Ruddlesden–Popper Sr3V2O7 (I4/mmm): theory against experiment

### Lattice constant c
| source | value | notes |
|---|---|---|
| DFT-PBE | 20.29 Å | calculated |
| PBE+U | 19.94 Å | calculated |
| DFT (r2SCAN) | 20.15 Å | calculated |
| DFT-PBEsol | 20.19 Å | calculated |
| measured | 20.25 Å | tetragonal, polycrystal, powder X-ray diffraction |
| measured | 20.262 Å | single crystal, single-crystal diffraction |

### Lattice constant a
| source | value | notes |
|---|---|---|
| DFT-PBE | 3.866 Å | calculated |
| PBE+U | 3.973 Å | calculated |
| DFT (r2SCAN) | 3.851 Å | calculated |
| DFT-PBEsol | 3.795 Å | calculated |
| measured | 3.839 Å | single crystal, single-crystal diffraction |